DFT results

(10-10)-oriented ordered In0.25Al0.75Sb surface (P3m1, no. 156) by r2SCAN+rVV10 -> surface energy σ 0.6 J/m2
ScP (F-43m) by HSE06+D3 -> calculated band-gap energy 2.4 eV; vs expt.: ScP (Fm-3m): band gap = 1.1 eV (p to d gap)
K3BaBi4O12 (Im-3m) by r2SCAN+rVV10, from the Fermi surface -> average plasma frequency ωp 3.16 eV
(100)-oriented Li3MgGeP3 surface (C222_1, no. 20) by r2SCAN -> surface energy σ 0.5 J/m2
Y2O3 (R-3c, no. 167), temperature: 300 by r2SCAN -> r2SCAN-BTE phonon thermal conductivity at 300 K, maximised over all directions 13.74 W/(m·K), κL (avg., isotopically pure, 300 K, r2SCAN-BTE) 13.36 W/(m·K), 4-phonon to total scattering rate ratio for heat-carrying modes (phonon BTE, r2SCAN, 300 K) 3.3 %, r2SCAN BTE mean free path Λ50 at 50% thermal conductivity accumulation at 300 K 92.7 nm, lattice thermal conductivity κa at 300 K from r2SCAN BTE calculations 13.74 W/(m·K), BTE-calculated b-direction phonon thermal conductivity κph at 300 K in r2SCAN 13.74 W/(m·K); vs expt.: Y2O3 (Ia-3): thermal conductivity = 12.8 W/(m K) (295 K)
Sn4WO11 (P-1, no. 2), temperature: 300 by HSE06 -> lattice thermal conductivity along the most conductive direction at 300 K from the Boltzmann transport equation with HSE06 17.32 W/(m·K), isotopically pure mean κL at 300 K (HSE06, BTE) 14.27 W/(m·K), HSE06-BTE ratio of four-phonon to total scattering for heat-conducting modes at T = 300 K 2.6 %, HSE06 BTE mean free path Λ50 at 50% thermal conductivity accumulation at 300 K 90.0 nm, 300 K lattice thermal conductivity (LTC) along a from the Peierls–Boltzmann equation using HSE06 9.52 W/(m·K), b-axis lattice thermal conductivity at 300 K (HSE06, phonon BTE) 15.52 W/(m·K)
La4NdO3 (P6_3/mmc, no. 194) by r2SCAN -> hyperbolic bandwidth 0.00 eV, chroma √(a*² + b*²) 9, CIELAB lightness 77, a* 0.00, CIELAB b* 9, minimum ħω_p over polarizations 1.42 eV
Bi8Ni8O23 (Pmn2_1, no. 31), temperature: 300 by Boltzmann equation in PET-OMat, on a structure that the potential relaxed and DFT didn't -> average phonon thermal conductivity at 300 K from Boltzmann transport with an ML potential 2.47 W/(m·K), lattice thermal conductivity along the most conductive direction at 300 K from the Boltzmann transport equation with a machine-learned potential 2.83 W/(m·K), lowest principal lattice thermal conductivity (LTC) at 300 K from a phonon BTE calculation with a machine learning potential (MLP) 2.13 W/(m·K), max/min LTC anisotropy at 300 K (MLIP-BTE) 1.33, average lattice thermal conductivity without isotope scattering at 300 K from the Boltzmann transport equation with a machine-learned interatomic potential 2.47 W/(m·K), average phonon linewidth-to-frequency ratio at 300 K from the Boltzmann transport equation with a machine-learned interatomic potential 2.13 %
Sr3SnI2 (C2/m, no. 12), temperature: 900, bands: hse06, carriers: electrons, doping: 19 by r2SCAN's bands fitted to HSE06's (with spin-orbit coupling) -> HSE06+SOC band gap of the bands used 0.71 eV
Ir3In3Ge4 (Im-3m, no. 229) by r2SCAN -> net magnetization 0.0 μB per atom
Li5SnGe (R3m) by PBEsol -> B0 34 GPa
ordered NaW0.5Mo0.5O3 (Fm-3m, no. 225) by r2SCAN -> optical transmission window width above the lowest-energy plasmon 1.42 eV, hyperbolic bandwidth 0.00 eV, chroma √(a*² + b*²) 82, CIELAB lightness 65, a* 24, CIELAB b* 78
(010)-oriented Cs3Bi2NbV2O12 surface (C2/c, no. 15) by r2SCAN -> surface energy σ 0.3 J/m2
BeGeN2 (P-4m2, no. 115), temperature: 300, mass of: Ge, mass: 50.4 by Boltzmann equation in r2SCAN, with Ge's mass set to 50.4 -> relative coherence contribution to the lattice thermal conductivity at 300 K (BTE, r2SCAN, one element's mass changed) 0.00 %, r2SCAN BTE 4ph share of heat-carrying phonon scattering at T = 300 K with mass substitution on one element 2.0 %, phonon MFP at 50% κL accumulation at 300 K from the r2SCAN BTE with the atomic mass of one element modified 150.6 nm, lattice thermal conductivity along the a axis at 300 K from the Boltzmann transport equation in r2SCAN with the atomic mass of one element changed 167.18 W/(m·K), b-direction κph at 300 K from the Peierls–Boltzmann equation at the r²SCAN level, with one element assigned a different atomic mass 167.18 W/(m·K), c-axis lattice thermal conductivity at 300 K from the Boltzmann transport equation in r2SCAN with the atomic mass of one element altered 87.42 W/(m·K)
SiS2 (I-43m, no. 217) by r2SCAN -> B0 23 GPa
TeSe2 (C2) by r2SCAN -> net magnetization 0.0 μB per atom
PaMnCSb (P4/nmm) by r2SCAN -> maximum atomic magnetic moment μ_max 4.01 Bohr magnetons, magnetization 0.00 T, ferromagnetic stabilization energy relative to the lowest competing magnetic order -299 meV per magnetic atom
V3W (R-3m, no. 166) by PBEsol -> G-modulus 52 GPa, modulus of elasticity 145 GPa
(100)-oriented ullmannite-type IrSbSe surface (P2_13, no. 198) by r2SCAN -> ionization potential (IP) 5.1 eV
GaN (P3m1, no. 156) by HSE06 -> volume 12 Å³ per atom; vs expt.: GaN (P63mc): volume = 11.52 Å³/atom (diffraction)
ordered Mg0.5Cd0.5S (P3m1, no. 156), temperature: 300 by Boltzmann equation in PET-MAD, on a structure that the potential relaxed and DFT didn't -> relative weight of the Wigner coherence term in κ_lat at 300 K (BTE with an ML interatomic potential) 2.40 %, four-phonon scattering rate normalized to the total rate for heat-carrying phonons at 300 K (BTE with MLP force constants) 16.8 %, MLIP-BTE mean free path Λ50 at 50% thermal conductivity accumulation at 300 K 33.6 nm, κph(300 K) along a from Boltzmann transport with a machine-learned force field 10.89 W/(m·K), κph,b (300 K, MLIP + BTE) 10.89 W/(m·K), κL along c at 300 K (MLIP-BTE) 3.13 W/(m·K)
Ba3In2O6 (I4/mmm, no. 139) by the Bethe-Salpeter equation (on r2SCAN's bands, from G0W0's gap) -> calculated optical gap (first bright exciton, based on the G₀W₀ band gap) 2.85 eV
V2Si3O9 (P321, no. 150) by r2SCAN+U -> net magnetization 0.0 μB per atom
rhombohedral NdAl3(BO3)4 by r2SCAN (remark: 4f moments left out) -> net magnetization 0.0 μB per atom
(0001)-oriented D019 Ti3Al surface by r2SCAN -> work function Φ 4.3 eV
ordered NaIn0.5Al0.5Sn2 (P2_1, no. 4) by r2SCANh -> calculated direct band gap 1.15 eV, calculated density 4.84 g/cm3, ΔE vs. competing phases 3 meV/atom
ThVO4Cl (C2/m, no. 12) by r2SCAN -> high-frequency dielectric constant ε∞ (r2SCAN) 4.03
Fe2O3 (Imm2, no. 44) by r2SCAN+U -> net magnetization 0.0 μB per atom; vs expt.: Fe2O3 (phase not stated): saturation moment per atom = 0.48 μB (saturation moment at 0 K, printed per Fe atom, ferromagnetic form)
MgTiO2F2 (Pc, no. 7) by r2SCANh -> static relative permittivity 17
TaRu3C (Pm-3m), (310) surface by r2SCAN -> surface energy σ 2.1 J/m2
hexagonal InGaO3, temperature: 300, bands: hse06, carriers: electrons, doping: 19 by phonons at Γ and the response to a field (r2SCAN) -> relative permittivity εr (static, AMSET input) 11.8, effective PO phonon energy ħω_PO 70 meV
(10-11)-oriented AgScTe2 surface (R-3m, no. 166) by r2SCAN (remark: perhaps lowered by a distortion) -> surface energy σ 0.2 J/m2